Computed values

DFT (r2SCAN) predicts that Pd$_{9}$P [No. 189] has a density of 10.63 g/cm³, an energy above competing phases of 49 meV/atom, a cohesive energy of 4.21 eV/atom and a states at Fermi level of 0.62 per eV per atom.
DFT (PBE) predicts that a (0001) slab of Ba$_{2}$Lu$_{4}$Rh$_{11}$ [No. 164] has a surface energy of 0.1 J/m².
ΔSCF r²SCAN with transition dipole from the orbitals gives the −1 charge state of NV in diamond at a lattice strain of (−0.8, −0.8, −0.4)% a radiative lifetime of 19.4 ns.
r²SCAN+rVV10 predicts that a (10$\bar{1}$0) slab of wurtzite InN has a surface energy of 1.6 J/m².
r²SCAN predicts that Si, doped with 10^19.43 cm⁻³ Ga, grown at 1100 °C has a log10 of the holes per cm³ of 19.43, a log10 of the solubility per cm³ of 20.39 and a supersaturation of -0.422 eV.
DFT (PBEsol) gives BaIn$_{2}$Te$_{4}$ [No. 66] (compare: elements) a volume in PBEsol of 36.59 Å³ per atom and a formation energy in PBEsol of -0.755 eV per atom.
r²SCAN+rVV10 predicts that antifluorite Rb$_{2}$O [No. 225] has a volume of 25 Å³ per atom. Measurements on Rb2O (Fm-3m) find a volume of 25.52 Å³/atom (diffraction).
DFT (r2SCAN) gives Cs$_{2}$W$_{2}$O$_{7}$ [No. 15] an electron self-trapping energy of 0.94 eV, a depth of the self-trapped electron's level of 2.48 eV and a depth of the level of an electron self-trapped on W of 2.48 eV.
hybrid DFT (HSE06) gives GaAlWO$_{6}$ [No. 149] a computed band gap of 3.6 eV.
DFT (r2SCAN) gives Rb2MoO4 [C2/m] a computed band gap of 4.9 eV.
RPBE gives a (0001) slab of Zr$_{2}$Pd$_{2}$P$_{3}$ [No. 166] an adsorption energy of H by RPBE of 0.75 eV, an adsorption energy of OH by RPBE of 0.90 eV and an adsorption energy of H less that of OH by RPBE of -0.15 eV.
DFT (r2SCAN) gives Ca(NH2)2 [I41/amd] a formation energy of -0.7 eV per atom. Experimentally, it has a formation enthalpy of -91.6 kcal/mol (298 K).